Q: What does OFR2 give for Ag$_2$AsF$_8$ (C2/m) (on the lattice of Ag2SbF8)?
A: The N(E) within ~0.4 eV of E$_F$ is 0.270 states/eV per atom.

Task: estimate the TM result for CoNi6Cu5 (Immm).
Answer: N(E) within ~0.4 eV of E$_F$ 1.066 states/eV per atom, spin polarization near the Fermi level -51.17 % and largest single-site spin moment (m$_{max}$) 1.885 μB

Task: estimate the r2SCAN result for CaScSb2 (I4/mmm).
Answer: formation energy from the elements -0.85 eV atom⁻¹

Q: What does PBEsol give for In2B3NSb4 (R3m)?
A: The formation energy from the elements is 0.47 eV atom⁻¹.

Q: What does PBEsol give for ZnHgSSe (P3m1) (-4.5% biaxial strain in the (10-10) plane)?
A: The volume per atom is 22.9 Å³ per atom.

Task: estimate the rVV10 result for ScHI2 (R3m) (+4.5% shear strain between [1-100] and [0001]).
Answer: calculated lowest direct bandgap 2.240 eV

Q: What does HSE06 give for V2FeNi3 (P4/mmm)?
A: The formation energy from the elements is -0.13 eV atom⁻¹.

In experiments on Al7As4Sb3 (alloy, F-43m), the band gap is 1.64 eV (film, photocurrent spectrum).
Q: What does DD-RSH-CAM give for Al7As4Sb3 (R3) (+2.4% uniaxial strain along [0001], other dimensions held)?
A: The calculated VBM–CBM gap is 1.85 eV.

Task: estimate the PBEsol result for Ca$_2$Ni$_6$Cu$_3$Ag (Imm2) (+1.5% uniaxial strain along [001]).
Answer: N(E) within ~0.4 eV of E$_F$ 1.010 states/eV per atom, strain energy 1.411 meV/atom and uniaxial normal stress (compression negative) 2.143 GPa

Q: What does r2SCAN+D4 give for LiH$_3$O$_2$ (C2/m) (-0.75% biaxial strain in the (001) plane)?
A: The orientationally averaged effective hole mass (harmonic average) is 3.268 m_e.

Task: estimate the r2SCAN result for Zn$_2$GePbAs$_4$ (I$\bar{4}$2m).
Answer: formation energy from the elements -0.18 eV atom⁻¹

Task: estimate the MACE-MPA-0 (machine-learned potential) result for SrPd$_2$SnP (I4mm) (-2.4% biaxial strain in the (001) plane).
Answer: strain energy 3.123 meV/atom and direction-averaged in-plane stress σ$_{ip}$ (positive for tension) -0.918 GPa

Task: estimate the MACE-MPA-0 (machine-learned potential) result for Zr$_4$NbN$_4$ (I4/m).
Answer: softest optical mode frequency at q = 0 (negative if unstable) 103.5 1/cm

Experiment gives CaS2C2O6F6 (R-3) a = 5.605 Å (synchrotron X-ray powder diffraction).
Q: What does rev-vdW-DF2 give for CaS$_2$C$_2$O$_6$F$_6$ (R$\bar{3}$)?
A: The a is 5.242 Å, the lattice parameter c is 31.66 Å, the mass density is 2.237 g/cm³ and the mean nearest-neighbour distance is 1.460 Å.

Task: estimate the PBEsol result for Ga$_3$Al$_2$P$_4$As (R3m).
Answer: m$_e$* 0.35 m_e

Task: estimate the LDA result for MnIr$_3$Pd (Imm2) (remark: not the ground state).
Answer: calculated VBM–CBM gap 0.00 eV

Task: estimate the PBEsol result for Mo$_2$Ir$_3$Co$_3$ (Pm) (+1.5% uniaxial strain along [100], other dimensions held).
Answer: net magnetic moment μ 0.13 μB/atom

Task: estimate the PBEsol result for La$_2$AgPb (Fm$\bar{3}$m).
Answer: softest optical mode frequency at q = 0 (negative if unstable) 53.14 1/cm

Task: estimate the PET-OMat-S (machine-learned potential) result for Ag$_3$Cl$_5$ (C2/m) (+1% uniaxial strain along [010]).
Answer: volume per atom 27.2 Å³ per atom

Q: What does EAM (force field) give for PdAu4 (Immm)?
A: The K$_0$ is 172 GPa.

Q: What does vdW-DF2 give for PbCd$_2$SSe$_2$ (Imm2) (remark: doubtful)?
A: The orientationally averaged effective hole mass (harmonic average) is 1.403 m_e.

Q: What does PET-OMat-S (machine-learned potential) give for Hf2VNiSi4 (Pmm2) (remark: doubtful: it relaxed to a cell whose proportions differ from the given one's by over 8%)?
A: The formation energy from the elements is -0.36 eV atom⁻¹.

Q: What does r2SCAN give for TaTiMn$_4$B$_2$ (Amm2) (remark: doubtful)?
A: The N(E) within ~0.2 eV of E$_F$ is 0.588 states/eV per atom, the spin polarization near the Fermi level is 11.30 % and the largest single-site spin moment (m$_{max}$) is 2.558 μB.

Q: What does HSE06 give for ZrNbAg6 (Amm2)?
A: The N(E) within ~0.4 eV of E$_F$ is 0.500 states/eV per atom.

Task: estimate the r2SCAN result for Sr$_2$NiCuP$_2$ (P$\bar{6}$m2).
Answer: C$_{33}$ 123.9 GPa, C$_{44}$ 42.47 GPa, Poisson's ratio (Voigt–Reuss–Hill average) 0.248, polycrystalline longitudinal sound velocity 5.377 km/s, transverse sound velocity v$_t$ of the polycrystalline aggregate 3.110 km/s and Θ$_D$ (elastic) 377.1 K

Q: What does PBEsol give for BaSr2CaMg4Co4Ga8 (I4/mmm)?
A: The N(E) within ~0.4 eV of E$_F$ is 0.559 states/eV per atom.

Q: What does MACE-MPA-0 (machine-learned potential) give for SnAgMn$_{2}$S$_{4}$ (I-42m)?
A: The volume per atom is 23.8 Å³ per atom.

Task: estimate the r2SCAN result for La$_6$InSe$_8$ (Fm$\bar{3}$m).
Answer: K$_0$ 60 GPa

Q: What does LDA give for LiVBr$_4$ (P2/m) (spins parallel)?
A: The largest single-site spin moment (m$_{max}$) is 1.742 μB.

Q: What does WC give for ZnSnCl6 (R-3) (+1.5% biaxial strain in the (0001) plane)?
A: The calculated VBM–CBM gap is 1.75 eV.

Q: What does PBEsol give for Hf$_4$MnPd$_3$ (P4/mmm) (on the lattice of Ti4MnPd3) (remark: doubtful)?
A: The shear modulus (VRH average) is 69.93 GPa, the Poisson's ratio (Voigt–Reuss–Hill average) is 0.392, the polycrystalline longitudinal sound velocity is 5.027 km/s, the transverse sound velocity v$_t$ of the polycrystalline aggregate is 2.119 km/s and the Θ$_D$ (elastic) is 292.5 K.

Q: What does PET-OMat-S (machine-learned potential) give for Mo$_3$Co$_2$NiSi$_3$ (P3m1) (-2% uniaxial strain along [1-100])?
A: The volume per atom is 14.3 Å³ per atom.